DFT results

Task: estimate the PBE+D3(BJ) result for tetragonal bismuth oxychloride (P = 6 GPa).
Answer: softest optical mode frequency at q = 0 (negative if unstable) 79.62 cm-1 and average ε∞ 6.429

Task: estimate the DFT-LDA result for Ga4Al3As7 (space group R3m).
Answer: computed minimum direct energy gap 0.875 eV

Task: estimate the DFT (PBE) result for HfTi (space group Cmmm, No. 65).
Answer: atomic volume 20 Å^3/atom

Q: What does PET-MAD-S 1.6+D3(BJ) (machine-learned potential) give for PbGeF8 (space group C2/m, No. 12)?
A: The Voigt–Reuss–Hill shear modulus is 36.34 GPa, the E_Hill is 86.31 GPa and the ν_VRH is 0.188.

Task: estimate the DFT (PBEsol) result for beta-silicon nitride ((11-20)-plane biaxial strain: +2.25%, cell clamped out of plane).
Answer: computed E_gap 3.8 eV
As measured, unstrained Si3N4 (amorphous) has a band gap of 5.0 eV (approximate value).

Task: estimate the DFT (PBE) result for ZrTiGe2 (space group Pmma, No. 51).
Answer: density of states N(E) averaged over approximately EF ± 0.4 eV 0.569 states/eV per atom

Task: estimate the DFT (PBEsol) result for InAl3C3 (space group P-6m2, No. 187) (under uniaxial strain of -0.75% in the [1-100] direction).
Answer: computed E_gap 0.0 eV

Task: estimate the MACE-MPA-0 (machine-learned potential) result for BaSrPb2O6 (space group Pmma, No. 51) (Pmma configuration, 33% heteroatomic pairs).
Answer: atomic volume 16 Å^3/atom

Task: estimate the PBE+D3(BJ) result for WMo3Se3Te5 (space group Pm) (+1.5% biaxial strain in the (001) plane).
Answer: density of states N(E) averaged over approximately EF ± 0.4 eV 0.336 states/eV per atom, strain energy per atom 5.160 meV per atom and ⟨σ∥⟩ (tension positive) 2.456 GPa

Q: What does DFT (r2SCAN) give for CsCl-type iron monoaluminide (remark: without LO-TO splitting)?
A: The highest optical phonon frequency at Γ is 367 cm-1.

Task: estimate the PET-OMat-S (machine-learned potential) result for In5GaP6 (space group P3m1, No. 156).
Answer: Voigt–Reuss–Hill shear modulus 32.72 GPa, E_Hill 83.03 GPa, stiffness matrix element C11 105.1 GPa, stiffness matrix element C12 42.04 GPa, stiffness matrix element C13 29.52 GPa and stiffness matrix element C33 126.3 GPa

Task: estimate the DFT (PBE) result for In3GaAs2Sb2 (space group P-4m2, No. 115) (-0.75% equibiaxial strain in (001)).
Answer: cell parameter a 4.431 Å, cell length c 12.70 Å, crystal density 5.377 g/cc, average nearest-neighbor distance 2.692 Å, shortest As nearest-neighbour distance 2.691 Å and longest As–X distance (X = first-shell neighbor) 2.692 Å

Task: estimate the PBE+D3(BJ) result for Al2SbAs (space group P3m1).
Answer: speed of sound (shear waves, polycrystal) 2.842 km/s and elastic Debye temperature θD 318.6 K

Task: estimate the DFT (PBE) result for wurtzite magnesium telluride (space group P63mc, No. 186) (+2.4% equibiaxial strain in (11-20)).
Answer: softest optical mode frequency at q = 0 (negative if unstable) 40.60 cm-1, average ε∞ 5.500 and static refractive index n(0) averaged over directions 2.345

Q: What does DFT (PBEsol) give for HfTi4N5 (space group I4/m, No. 87) (-4.5% equibiaxial strain in (100))?
A: The density of states N(E) averaged over approximately EF ± 0.2 eV is 0.395 states/eV per atom, the strain energy per atom is 93.60 meV per atom and the ⟨σ∥⟩ (tension positive) is -36.28 GPa.

Q: What does DFT (PBEsol) give for RhCo (space group P3m1) (+2.4% biaxial strain in the (0001) plane, other dimensions held)?
A: The average nearest-neighbor distance is 2.509 Å, the shortest Co nearest-neighbour distance is 2.434 Å and the longest Co–X distance (X = first-shell neighbor) is 2.665 Å.

Task: estimate the DFT (PBEsol) result for AsTe (space group Fm-3m, No. 225) (-1% equibiaxial strain in (001)).
Answer: density of states N(E) averaged over approximately EF ± 0.2 eV 0.510 states/eV per atom, average vF 15.16 10⁵ m/s, strain energy per atom 2.665 meV per atom and ⟨σ∥⟩ (tension positive) -1.689 GPa

Q: What does MACE-MPA-0 (machine-learned potential) give for TiCu2Al (space group P4/mmm, No. 123) (remark: doubtful: it relaxed to a cell whose proportions differ from the given one's by over 8%; without LO-TO splitting)?
A: The highest optical phonon frequency at Γ is 313 cm-1.

Task: estimate the RPBE result for Ge5Sn7 (space group Cm, No. 8) (remark: doubtful: it includes the strain energy of another functional's geometry).
Answer: formation energy 0.1 eV per atom

Q: What does DFT-LDA give for lithium arsenide (Li3As) (space group P6/mmm, No. 191)?
A: The computed E_gap is 0.8 eV.

Task: estimate the PET-OMat-S+D3(BJ) (machine-learned potential) result for Cs2PbGeI6 (space group Fm-3m, No. 225).
Answer: aggregate compressional wave velocity VP 2.616 km/s, speed of sound (shear waves, polycrystal) 1.426 km/s and elastic Debye temperature θD 132.7 K

Task: estimate the DFT (r2SCAN) result for a 2D slab of antimony (Sb).
Answer: valence band maximum below the vacuum level 5.1 eV

Task: estimate the DFT (PBE) result for SnSb7 (space group R3m).
Answer: atomic volume 32 Å^3/atom

Task: estimate the GW (G₀W₀@PBE) result for copper(I) iodide (CuI) (space group P4/nmm, No. 129).
Answer: computed minimum direct energy gap 2.299 eV
In the lab, CuI (F-43m) shows a band gap of 2.95 eV (298 K).

Task: estimate the DFT-LDA result for 1T-tin diselenide.
Answer: stiffness matrix element C33 42.39 GPa and stiffness matrix element C44 15.63 GPa

Task: estimate the PET-OMat-S (machine-learned potential) result for TaTe4 (space group P4/mcc).
Answer: atomic volume 30 Å^3/atom
Experimentally, TaTe4 (P4cc) has a volume of 28.89 Å³/atom (diffraction).

Q: What does DFT (PBE) give for BaAl2HfO6 (space group P4/mmm, No. 123)?
A: The crystal density is 7.214 g/cc, the average nearest-neighbor distance is 2.011 Å, the cell parameter a is 3.775 Å, the cell length c is 7.524 Å and the average distance from the Hf site to its 12 nearest neighbors is 2.530 Å.

Task: estimate the DFT (PBE) result for Ge5C3 (space group P-43m, No. 215) (under uniaxial strain of +1% in the [001] direction) (remark: without LO-TO splitting).
Answer: highest optical phonon frequency at Γ 592 cm-1

Task: estimate the DFT (PBE) result for YTiO3 (space group Pm-3m, No. 221) (remark: without LO-TO splitting).
Answer: highest optical phonon frequency at Γ 669 cm-1
Measurements on YTiO3 (Pnma) find a highest zone-centre phonon of 650 cm⁻¹ (single crystal, 80 K, polarized Raman scattering).

Task: estimate the DFT-LDA result for mercury telluride (HgTe) (space group F-43m, No. 216).
Answer: Voigt–Reuss–Hill shear modulus 15.73 GPa, E_Hill 42.99 GPa, stiffness matrix element C44 23.56 GPa, speed of sound (shear waves, polycrystal) 1.395 km/s and elastic Debye temperature θD 144.9 K
Experimentally, it has a shear modulus of 14.7 GPa, a Young's modulus of 39.4 GPa (290 K, Hill average from single-crystal stiffnesses), a C44 of 21.1 GPa (zinc blende, 300 K) and a Debye temperature of 142 K (sphalerite, 0 K).

Q: What does PBE+D2 give for AlB3N4 (space group P-6m2, No. 187)?
A: The computed E_gap is 2.3 eV.

Task: estimate the DFT (r2SCAN) result for GeSi7C8 (space group P3m1, No. 156) (under uniaxial strain of +1% in the [0001] direction).
Answer: reciprocal of the direction-averaged inverse hole effective mass 0.588 m₀, strain energy per atom 1.787 meV per atom and applied uniaxial stress (σ > 0 for tension) 5.408 GPa